Cu2Ti (No. 63), (001) slab, t_film = 10.9 Å by r²SCAN => computed band gap 0.0 eV
berlinite AlPO4 (P3121) by revPBE+D3(BJ) => computed band gap 5.8 eV [measured: AlPO4 (phase not stated): optical gap = 8.1 eV]
alpha-Bi2Se3, two-dimensional structure, N = 2 layers by HSE06@PBE => computed band gap 0.8 eV [measured: Bi2Se3 (tetradymite-type layered, R-3m): optical gap = 0.58 eV (few layers, film, 4 layers, optical absorption)]
Na5SrCaP3 (I-4m2), (100) surface, 9.9 Å film by HSE06@PBE (remark: doubtful: the step to a band edge, which was taken from another method's bands, may not hold here) => computed band gap 0.6 eV
Sc2AlRu3 (P-3m1) by GGA-PBEsol => computed band gap 0.0 eV
Al2CuNi (No. 44), (100) slab, t_film = 5.5 Å by GGA-PBE => computed band gap 0.0 eV
ZnCdSeTe (No. 160) by GGA-PBE => computed band gap 0.6 eV
Mo4Se3STe4, sheet by PBE0@PBE => computed band gap 2.5 eV
Ga3AsPN (P21) by PBE0 => computed band gap 2.9 eV
H4FeMnO4 (No. 10), two-dimensional structure, N = 2 layers by HSE (remark: not the ground state) => computed band gap 1.8 eV
SnCuAg (No. 139), (001) slab, t_film = 12.6 Å by GGA-PBEsol => computed band gap 0.0 eV
hexagonal LaCl3 by HSE06@PBE => computed band gap 6.7 eV [measured: band gap = 7.0 eV]
rock-salt PbTe (No. 225) by GGA-PBE => computed band gap 0.8 eV [measured: band gap = 0.31 eV (rock salt, 300 K)]
ordered In0.25Ga0.75Sb (No. 160) by PBE0 => computed band gap 0.6 eV [measured: In0.25Ga0.75Sb (alloy, F-43m): band gap = 0.5 eV (polycrystal, 300 K, electrical and optical)]
W2Mo (Cmmm), (100) surface, 9.0 Å film by GGA-PBEsol => computed band gap 0.0 eV
ordered Mo0.75W0.25Si2 (No. 71), (010) slab, t_film = 11.7 Å by GGA-PBEsol => computed band gap 0.0 eV